DFT results

| Formula | Symmetry | lab value | Method | Remark | Average volume per atom [Å3/atom] |
|---|---|---|---|---|---|
| CsInVCl6 | P312 | - | r²SCAN | not the ground state | 32 |
| PuSF | #129 | - | SevenNet-l3i5 (machine-learned potential) | - | 19 |
| Cd3BeS2Te2 | #6 | - | PET-OMAD-S+D3(BJ) (machine-learned potential) | - | 25 |
| BaAu2GaSi | P4/nmm | - | GGA-PBEsol | - | 21 |
| CaMg2CdTe4 | #139 | - | r2SCANh | - | 28 |
| CoNi2Pt2 | #5 | - | EAM (force field) | - | 12 |
| NaLiMnI2Br2 | #5 | - | r2SCAN+rVV10 | - | 31 |
| Ta5Ni8 | R-3m | - | r²SCAN | - | 13 |
| CaAu2Zn5 | #71 | - | r²SCAN | - | 18 |
| SrMnF6 | #166 | - | r²SCAN | - | 12 |
| tellurium dioxide | #43 | TeO2 (P41212): volume = 14.70 Å³/atom (diffraction) | r²SCAN | - | 16 |
| ZnSiSb2 | #122 | - | PET-OMAD-S (machine-learned potential) | - | 27 |
| Cd2HgTe3 | #31 | - | r2SCAN+rVV10 | - | 35 |
| V5Pd7 | C2/m | - | PET-OMat-S (machine-learned potential) | - | 14 |
| CaPtSi | P213 | - | SevenNet-l3i5 (machine-learned potential) | - | 22 |
| Lu2NbVO8 | #119 | - | SCAN+rVV10 | - | 13 |